Simulation summary

According to r2SCAN+D3(BJ), triclinic C4H6Cl10Si4 (P-1, no. 2) (at 2 GPa) has a lowest optical phonon at the zone centre (negative if imaginary) of 57.25 cm⁻¹.
According to AM05, cubic TiNi5 (F-43m, no. 216) has a calculated band gap of 0.00 eV.
According to HSE, triclinic Al5GaAs5Se (P1, no. 1) has a calculated band gap of 0.00 eV.
At the MS0 level, CaV3O8 (C2/m) shows a net magnetic moment of 0.08 μB per atom.
According to r2SCAN+D3(BJ), monoclinic CuSnO2 (C2/m, no. 12) has a lattice constant a of 10.67 Å, a lattice constant b of 5.319 Å, a lattice constant c of 5.402 Å, a density of 5.383 g/cm³, a mean distance to the nearest neighbour of 2.004 Å and a β of the conventional cell of 120.4 °.
At the GGA-PBEsol level, rhombohedral RbScTe2 (R-3m, no. 166) shows a volume of 32.8 Å³ per atom.
At the HSE06+D3(BJ) level, trigonal Mg2Al2S2Se3 (P-3m1, no. 164) shows a calculated smallest direct gap of 2.492 eV and a hole mass (harmonic mean over directions) of 0.545 m_e.
At the PET-OMat-S (machine-learned potential) level, Ga3AlBP5 (R3m) shows an elastic constant C44 of 47.80 GPa, a Poisson's ratio (Hill average) of 0.245, a Vickers hardness (empirical estimate) of 7.948 GPa, a longitudinal speed of sound in a polycrystal of 6.664 km/s, a transverse speed of sound in a polycrystal of 3.871 km/s and an elastic Debye temperature of 479.3 K.
At the HSE12 level, Ta2N (P-31m) shows a density of states within about 0.2 eV of the Fermi level of 0.233 states/eV per atom.
Measurements on unstrained BaF2 (Fm-3m) find a smallest direct gap of 11.0 eV (far-UV reflectance). At the DD-r2SCANH+SOC level, tetragonal barium fluoride (BaF2) (P4/nmm, no. 129) (-1.5% uniaxial strain along [110], other dimensions held) shows a calculated smallest direct gap of 11.22 eV.
According to HSE, tetragonal potassium hexafluoroaluminate (K3AlF6) (I4/m, no. 87) (on the lattice of Rb3AlF6) has a mean electron effective mass of 0.57 electron masses.
According to HSE, monoclinic CsRbK4Cl6 (C2/m, no. 12) has a density of 2.352 g/cm³, a mean distance to the nearest neighbour of 3.212 Å, a lattice constant a of 24.00 Å, a lattice constant b of 4.597 Å, a lattice constant c of 7.973 Å and a β of the conventional cell of 109.4 °.
At the GGA-PBEsol level, monoclinic CrInTe4 (P2/m, no. 10) (-4.5% uniaxial strain along [010], other dimensions held) (remark: doubtful) shows an energy relative to the unstrained cell of 11.11 meV/atom.
According to PBEsol+D3, rhombohedral Cs2Rb2HgSb2 (R-3m, no. 166) (-2% biaxial strain in the (0001) plane) has a mean electron effective mass of 0.28 electron masses.
According to GGA-PBEsol, tetragonal Sr4PBiO (I4mm, no. 107) has a mean electron effective mass of 0.22 electron masses.
According to HSE, tetragonal RhCd3Cu4 (I4/mmm, no. 139) has a volume of 15.3 Å³ per atom.